ordered Ge$_{0.75}$Si$_{0.25}$ (space group R$\bar{3}$m)
functional: LAK
calculated smallest valence-to-conduction band gap at the same k-point: 0.971 eV

zinkosite (zinc sulphate), -1.6% [010] uniaxial strain
functional: AM05
remark: doubtful: the cell may not be fully relaxed
calculated smallest valence-to-conduction band gap at the same k-point: 4.333 eV

TaNbO$_5$ (space group Pm), +2% [001] uniaxial strain
functional: PW91
calculated smallest valence-to-conduction band gap at the same k-point: 2.686 eV

Mg$_4$CuGaO$_6$ (space group P2/m)
functional: r2SCAN
calculated smallest valence-to-conduction band gap at the same k-point: 1.109 eV

6H-cadmium iodide (space group P$\bar{3}$m1), (0001) in-plane biaxial strain of -1.5%
functional: HSE06@PBE
calculated smallest valence-to-conduction band gap at the same k-point: 3.106 eV
observed: CdI2 (P63mc): smallest direct gap = 3.8 eV (at an unstated temperature, by optical reflectivity, on a single crystal)

LuLaTa2O8 (space group P2)
functional: PBE
calculated smallest valence-to-conduction band gap at the same k-point: 4.195 eV

TiSi2O6 (space group C2)
functional: HSE06
calculated smallest valence-to-conduction band gap at the same k-point: 6.141 eV

GaAl$_2$As$_3$ (space group Imm2)
functional: HSE06@PBE
calculated smallest valence-to-conduction band gap at the same k-point: 2.197 eV

GeBi$_4$Te$_7$ (space group P$\bar{3}$m1), +3.6% [11$\bar{2}$0] uniaxial strain
functional: HSE06@PBE
remark: doubtful: the step to a band edge, which was taken from another method's bands, may not hold here
calculated smallest valence-to-conduction band gap at the same k-point: 0.472 eV
observed: unstrained GeBi4Te7 (P-3m1): band gap = 0.21 eV (electrical resistivity)

KLaTi$_2$O$_6$ (space group Pmm2), same cell size and shape as KLaHf$_2$O$_6$
functional: HSE06
calculated smallest valence-to-conduction band gap at the same k-point: 3.950 eV

Al$_4$PAs$_2$Sb (space group R3m)
functional: B3LYP
calculated smallest valence-to-conduction band gap at the same k-point: 1.983 eV

ordered Sn$_{0.75}$Si$_{0.25}$C (space group P$\bar{4}$3m), (001) in-plane biaxial strain of -0.75%
functional: PBE
calculated smallest valence-to-conduction band gap at the same k-point: 1.687 eV

Be$_2$Zn$_3$S$_4$Se (space group R3m), uniaxial strain ∥ [11$\bar{2}$0]: +2.4%, transverse dimensions constant
functional: PBEsol
calculated smallest valence-to-conduction band gap at the same k-point: 2.564 eV

YSc$_6$InN$_8$ (space group Pm)
functional: PBE
calculated smallest valence-to-conduction band gap at the same k-point: 0.235 eV

GeBi$_2$Se$_2$Te$_2$, 2D slab
functional: PBE
calculated smallest valence-to-conduction band gap at the same k-point: 0.858 eV

ordered Mg$_{0.25}$Zn$_{0.75}$O (space group Pm$\bar{3}$m)
functional: PBE
calculated smallest valence-to-conduction band gap at the same k-point: 2.618 eV
observed: Mg0.25Zn0.75O (alloy, P63mc): band gap = 3.83 eV (film, optical absorption)

CuAu-ordered Ga$_{0.5}$In$_{0.5}$Sb, at p = 1.5 GPa
functional: r²SCAN0
calculated smallest valence-to-conduction band gap at the same k-point: 1.395 eV
observed: Ga0.5In0.5Sb (alloy, F-43m) at ambient pressure: band gap = 0.34 eV

ordered Ga$_{1.5}$Al$_{0.5}$S$_3$ (space group R3)
functional: GW (G₀W₀@PBE)
calculated smallest valence-to-conduction band gap at the same k-point: 2.218 eV

anatase (titanium dioxide), (100) in-plane biaxial strain of +3%
functional: PBEsol
calculated smallest valence-to-conduction band gap at the same k-point: 2.422 eV
observed: unstrained TiO2 (anatase, I41/amd): smallest direct gap = 3.5 eV

ordered Ge$_{0.5}$Si$_{0.5}$O$_2$ (space group C222$_1$), (010) in-plane biaxial strain of -0.5%
functional: LDA
calculated smallest valence-to-conduction band gap at the same k-point: 4.244 eV

YSc$_3$GaN$_5$ (space group R3m)
functional: HSEsol
calculated smallest valence-to-conduction band gap at the same k-point: 2.272 eV

ordered GaTe$_{0.5}$S$_{0.5}$ (space group Fmmm)
functional: r2SCAN
remark: doubtful: the gap is so narrow that the bands may be crossed or inverted
calculated smallest valence-to-conduction band gap at the same k-point: 0.063 eV

Ga4Se3S (space group P3m1), +2% biaxial strain in the (0001) plane
functional: HSEsol
calculated smallest valence-to-conduction band gap at the same k-point: 1.196 eV

thenardite (sodium sulphate) (space group Fddd)
functional: HSE06@PBE
calculated smallest valence-to-conduction band gap at the same k-point: 7.190 eV